First-principles data

formula; space group; case; functional; remark; result; experimental value
L12 TaCo3; -; (1 1 1) surface plane, thickness t = 4.1 Å; LDA (VWN); -; N(E) within ~0.2 eV of E_F 1.889 states/eV per atom; -
post-perovskite CaIrO3; -; -; DFT (PBE); -; "lattice constant a 3.215 Å; cell parameter along the b axis 9.869 Å; c 7.358 Å"; a = 3.147, b = 9.859 Å (post-perovskite, Cmcm setting, diffraction, on the paper's own axes)
alpha-GeTe; -; (11-20) surface plane, thickness t = 8.5 Å; MS2; -; ionization potential 4.87 eV; -
NaBH4; P42/nmc; (001) surface, 5.8 Å film; PBEsol+D3(BJ); -; theoretical bandgap energy 5.83 eV; -
ScBiSSeTe; -; point defect Se_{S} (q = 0) (next to 2 Bi and 4 Sc) in a sheet, supercell of 20 atoms; DFT (PBEsol); doubtful; ionization potential 5.51 eV; -
tetragonal ZrO2; -; -; revPBE; -; formation enthalpy -3.28 eV atom⁻¹; ZrO2 (phase not stated): formation enthalpy = -1097.5 kJ/mol (single crystal, 298.15 K, combustion calorimetry)
SnSi4Ge5; #8; point defect Sn_{Ge} (q = 0) (site 4 of 5), supercell of 30 atoms; DFT-LDA; -; "mean outward NN displacement Δr around the defect 0.129 Å; displacement d_max of the most displaced host atom 0.134 Å"; -
sinoite (Si2N2O); -; (0 1 0) surface plane, thickness t = 8.3 Å; DFT (r2SCAN); -; ionization potential 6.81 eV; -
2H-GaS; -; atomically thin sheet, 1 layer thick; MACE-MPA-0+D3(BJ) (machine-learned potential); -; energy of cleavage 0.32 J m-2; -
TiNbO4; Cmmm; (100) surface, 6.6 Å film; DFT (PBEsol); -; work function φ 4.69 eV; -
Li4Cl3Br; #65; point defect V_{Br} (q = 0), 32-atom supercell, elemental reference states; PET-OMat-S (machine-learned potential); -; defect formation energy 3.89 eV; -
wurtzite InP; -; (11-20) surface plane, thickness t = 6.3 Å; DFT (PBE); -; theoretical bandgap energy 1.31 eV; InP (P63mc): band gap = 1.42 eV (nanostructure, 300 K, photoluminescence)
Al2B3N5; #8; point defect V_{N} (q = 0) (site 5 of 5), supercell of 30 atoms; DFT (PBEsol); -; "mean outward NN displacement Δr around the defect 0.312 Å; displacement d_max of the most displaced host atom 0.570 Å"; -
Sc4AlN5; #71; (0 1 0) surface plane, thickness t = 4.4 Å; HSE03; -; theoretical direct gap E_g,dir 1.685 eV; -
Al2NP; R3m; (11-20) surface, 3.4 Å film; PBE+D3(BJ); -; ionization potential 5.74 eV; -
CeAgZnAs2; #156; -; PET-OMat-S (machine-learned potential); -; V/N 22.4 Å3/atom; -
MoN; #194; (10-10) surface plane, thickness t = 7.4 Å; DFT (r2SCAN); -; work function φ 4.76 eV; MoN (phase not stated): work function = 5.33 eV (capacitor top electrode material)
Y3Sc2Al2N7; #160; point defect C_{N} (site 2 of 7), 1 of 21 replaced; DFT (r2SCAN); -; "lattice constant a 3.250 Å; c 54.91 Å; ⟨d_NN⟩ (dopant site, 6-fold coordination) 2.259 Å; per-atom volume change ΔV/V_0 0.623 %"; -
hcp Al; P63/mmc; In substituting for Al, 1.39% In; DFT (PBE); doubtful; N(E) within ~0.4 eV of E_F 0.472 states/eV per atom; -
NbSiC2; P63mc; Al substituting for Si, 1 in 8; DFT (r2SCAN); doubtful: it includes the strain energy of another functional's geometry; substitution energy -0.44 eV; -
MnO; #166; point defect N_{O}, 1 of 14 replaced; PW91; doubtful: it includes the strain energy of another functional's geometry; substitution energy 2.80 eV; -
Ta2AsP; #44; (0 1 0) surface plane, thickness t = 5.1 Å; DFT (PBEsol); -; N(E) within ~0.2 eV of E_F 0.815 states/eV per atom; -
monoclinic InGaO3; -; (1 0 0) surface plane, thickness t = 12.7 Å; DFT (PBE); doubtful: it includes the strain energy of another functional's geometry; surface energy σ 0.44 J m-2; -
CoAl3; #123; point defect Zn_{Co}, 1 of 8 replaced; r²SCAN+rVV10; -; N(E) within ~0.4 eV of E_F 0.432 states/eV per atom; -